Compound & Symmetry & System & Method & Remark & Result & measured \\
\hline
Al2Se3 & Cc, monoclinic & - & r2SCAN meta-GGA & without LO-TO splitting & highest phonon wavenumber at q = 0 (without LO–TO splitting) 425 cm^-1 & - \\
IrHoGe2 & Immm, orthorhombic & - & r2SCAN meta-GGA & - & average volume per atom 18.7 Å³/atom & volume 18.65 Å³/atom (diffraction) \\
orthorhombic HgO & - & for T = 300 K & r2SCAN+rVV10 & - & lattice contribution to the thermal conductivity parallel to a 10 W/(m·K); lattice thermal conductivity κl in the b direction 1.5 W/(m·K); lattice thermal conductivity κl in the c direction 2.1 W/(m·K) & - \\
Bi2Ge2S5 & P-3m1 & - & HSE06 + SOC & - & equilibrium electron-hole pair density of the undoped crystal at 300 K 1.1e+14 cm⁻³; equilibrium electron-hole pair density of the undoped crystal at 600 K 1.7e+17 cm⁻³; equilibrium electron-hole pair density of the undoped crystal at 900 K 2.7e+18 cm⁻³ & - \\
Cr4AlCuSe8 & F-43m, cubic & - & r2SCAN meta-GGA & - & total magnetic moment per atom 0.86 μB per atom & - \\
epsilon-Cu15Si4 & - & - & r2SCAN meta-GGA & - & Cu RMS displacement per axis at 298 K 0.094 Å; Si RMS displacement per axis at 298 K 0.076 Å & - \\
NbSe2Cl2 & P-1, triclinic & - & HSE06 + SOC & - & relaxation-time-normalized electrical conductivity of the undoped crystal along its most conductive axis at 900 K 0.00020 ×10¹⁸ per Ω m s; σ2/τ (undoped, 900 K) 0.00012 ×10¹⁸ per Ω m s; undoped electrical conductivity normalised by relaxation time τ (third principal axis, 900 K) 3.9e-05 ×10¹⁸ per Ω m s & - \\
β-NaFeO2-type InLiS2 & - & - & HSE06 hybrid DFT & - & optical dielectric constant 4.46; refractive index (RI) 2.11; n_max − n_min 0.040; electronic zero-frequency reflectivity R(0) 0.128; electronic contribution to the polarizability 11.7 Å³ per formula unit & refractive index 2.1538 (single crystal, at 1600 nm, greatest principal value, as-grown) \\
B2 CoTi & Pm-3m, cubic & - & r2SCAN meta-GGA & - & average self-force constant of Ti 165 N/m; average self-force constant of Co 120 N/m & - \\
CrGaMn2O6 & P1, triclinic & - & r2SCAN+U and HSE06 & signs depend on the cell's orientation & e21 0.31 C m⁻²; e22 -0.10 C m⁻²; e23 0.26 C m⁻²; e24 -0.54 C m⁻²; e25 0.00 C m⁻²; e26 -0.41 C m⁻² & - \\
GaNaK2P2 & Ibam, orthorhombic & - & r2SCAN and r2SCAN+rVV10 & - & optical dielectric constant 5.75; vibrational part of the static dielectric constant 5.01; refractive index (RI) 2.40; n_max − n_min 0.358; electronic zero-frequency reflectivity R(0) 0.169; electronic contribution to the polarizability 21.8 Å³ per formula unit & - \\
Ni2EuAs2 & I4/mmm, tetragonal & - & r2SCAN meta-GGA & - & first moment of the normalized europium partial phonon density of states 97 cm^-1; first moment of the normalized nickel partial phonon density of states 150 cm^-1; first moment of the normalized arsenic partial phonon density of states 167 cm^-1 & - \\
TiMnIrSi & F-43m & - & r2SCAN meta-GGA & - & average self-force constant of Ti 255 N/m; average self-force constant of Mn 217 N/m; average self-force constant of Ir 284 N/m; average self-force constant of Si 163 N/m & - \\
BiEr & Fm-3m, cubic & - & HSE06 hybrid DFT & - & σ/τ at zero doping and T = 300 K 110 ×10¹⁸ per Ω m s; σ/τ at zero doping and T = 600 K 110 ×10¹⁸ per Ω m s; σ/τ at zero doping and T = 900 K 120 ×10¹⁸ per Ω m s & - \\
NH4AgMoS4 & I-4, tetragonal & - & HSE06 hybrid DFT & - & optical dielectric constant 5.21; refractive index (RI) 2.28; n_max − n_min 0.246; electronic zero-frequency reflectivity R(0) 0.153; electronic contribution to the polarizability 25.1 Å³ per formula unit & - \\
Er2CuS2O14Te2 & P-1, triclinic & for T = 300 K & r2SCAN meta-GGA & - & median mean free path of heat-carrying phonons 21 nm; median phonon group velocity (heat-carrying modes) 2.4 km/s; median lifetime of heat-carrying phonons 7.8 ps & - \\
DySI & Pmmn, orthorhombic & for T = 600 K & r2SCAN+rVV10 & - & 3rd-order/2nd-order force ratio in percent for thermal displacements with classical statistics 27; 4ph percentage of the scattering rate of heat-carrying modes 32; Wigner coherence term as a percentage of total κL 8 & - \\
clinopyroxene MgGeO3 & - & electron carriers & r2SCAN + SOC & - & thermoelectric power at 300 K and a carrier density of 1e+18 cm⁻³ -369 uV/K; thermoelectric power at 300 K and a carrier density of 1e+19 cm⁻³ -182 uV/K; thermoelectric power at 300 K and a carrier density of 1e+20 cm⁻³ -54 uV/K & - \\
AgNiInF6 & P-31c & at 300 K & r2SCAN+U & - & κL 1.5 W/(m·K); monoisotopic lattice thermal conductivity 1.5 W/(m·K); κL at 100 nm grain size 1.3 W/(m·K); thermal diffusivity α (lattice only) 0.60 mm²/s; volumetric heat capacity at constant volume 2.48 MJ/(m³ K); mode-heat-capacity-weighted average anharmonic linewidth as a percentage of frequency 4.1 & - \\
Cr2Ta & Fd-3m, cubic & for T = 600 K & r2SCAN meta-GGA & - & median mean free path of heat-carrying phonons 58 nm; median phonon group velocity (heat-carrying modes) 2.6 km/s; median lifetime of heat-carrying phonons 20 ps & - \\
CoI2O6 & P2_1, monoclinic & for T = 300 K & r2SCAN meta-GGA & - & phonon thermal conductivity in the a direction inside one 100 nm grain 2.0 W/(m·K); intragranular κ_lat along the b axis (grain size 100 nm) 1.1 W/(m·K); intragrain lattice thermal conductivity along c for a grain size of 100 nm 1.9 W/(m·K) & - \\
TlBa2PrCu2O7 & P4/mmm & - & r2SCAN meta-GGA & 4f levels left out & calculated E_gap 0.36 eV & - \\
Mn15O20Br6 & Fm-3m & at 600 K & r2SCAN+U & These force constants put the top of the spectrum at 667 cm⁻¹, where frozen waves give 708, so the fit is doubtful & 50% quantile of the κL-weighted phonon frequency distribution 57 cm^-1; 90% quantile of the κL-weighted phonon frequency distribution 199 cm^-1 & - \\
PrRbSe2 & R-3m, rhombohedral & - & r2SCAN+rVV10 & 4f levels left out & calculated E_gap 2.17 eV & - \\
Li3VF6 & Pna21 & - & r2SCAN+U and HSE06 & - & maximum polar LO phonon wavenumber 674 cm^-1 & - \\
AlAuTe2 & Ibam, orthorhombic & mobile holes (h⁺) & r2SCAN + SOC & - & max. power factor/τ (Seebeck magnitude ≥ 100 μV/K, T = 600 K) 10 ×10¹⁰ W/(m K² s) & - \\
AuSbTe & C2/c, monoclinic & for T = 300 K & r2SCAN+rVV10 & - & frequency ω at which the normalized cumulative κL of 100 nm grains reaches 50% 36 cm^-1; frequency ω at which the normalized cumulative κL of 100 nm grains reaches 90% 61 cm^-1 & - \\
ThPr2S5 & Pnma, orthorhombic & for T = 600 K & r2SCAN meta-GGA & - & median mean free path of heat-carrying phonons 20 nm; median phonon group velocity (heat-carrying modes) 2.3 km/s; median lifetime of heat-carrying phonons 7.3 ps & - \\
Hf3Sr4O10 & I4/mmm, tetragonal & - & r2SCAN meta-GGA & - & Raman shift of the strongest line 86 cm^-1; percentage of the total Raman spectral area in the strongest line 40; Raman efficiency (strongest line) 30 ×10⁻⁹ per cm per sr; spectrally integrated Raman efficiency (all bands) 74 ×10⁻⁹ per cm per sr; mean ε∞ 3.94 & - \\
MoSBr & F-43m, cubic & mobile holes (h⁺) & HSE06 + SOC & The holes are so heavy that they may hop rather than move in bands, which the calculation assumes & thermoelectric power at 600 K and a carrier density of 1e+18 cm⁻³ 800 uV/K; thermoelectric power at 600 K and a carrier density of 1e+19 cm⁻³ 602 uV/K; thermoelectric power at 600 K and a carrier density of 1e+20 cm⁻³ 403 uV/K; thermoelectric power at 600 K and a carrier density of 1e+21 cm⁻³ 203 uV/K & - \\
BeZnTe2 & Cm, monoclinic & - & r2SCAN+rVV10 and r2SCAN & - & 46 component of the elastic stiffness tensor in Voigt notation -2.6 GPa & - \\
Na5AlP2O8F2 & P-3, trigonal & for T = 300 K & r2SCAN meta-GGA & - & frequency ω at which the normalized cumulative κL of 100 nm grains reaches 50% 53 cm^-1; frequency ω at which the normalized cumulative κL of 100 nm grains reaches 90% 255 cm^-1 & - \\